Simulation summary

monoclinic C9H9ClO3 (P2_1), at p = 2 GPa / LDA / hole mass (harmonic mean over directions): 2.031 m_e
tetragonal Ta4CrMn3 (P4/mmm) / PBEsol / density of states within about 0.2 eV of the Fermi level: 0.581 states/eV per atom / spin polarisation near the Fermi level: -6.73 % / largest spin moment on one atom: 0.366 μB
triclinic C6H10INO2 (P-1), at p = 8 GPa / r2SCAN+D3(BJ) / computed band gap: 4.05 eV
hexagonal KCuH3 (P6_3/mmc) / HSE06 (remark: doubtful: the run may have ended in a false, metastable or unconverged electronic or spin state) / bulk modulus: 28 GPa
monoclinic Ba2Bi2O7 (C2/m) / r2SCAN / lattice constant a: 7.340 Å / lattice constant b: 11.43 Å / lattice constant c: 5.850 Å / density: 5.598 g/cm³ / mean distance to the nearest neighbour: 2.111 Å / β of the conventional cell: 103.4 °
orthorhombic ordered Sc0.6In0.4N (Immm) / rSCAN (remark: doubtful: it includes the strain energy of another functional's geometry) / formation energy: -1.27 eV/atom
C3H5N3O4 (Cc), at 6 GPa / PET-MAD-S 1.6+D3(BJ) (machine-learned potential) / volume: 7.5 Å³/atom; vs measured: C3H5N3O4 (Cc) at ambient pressure: volume = 9.47 Å³/atom (173 K, diffraction)
Fe7TlN2 (P4/mmm) / LDA / net magnetic moment: 1.22 μB/atom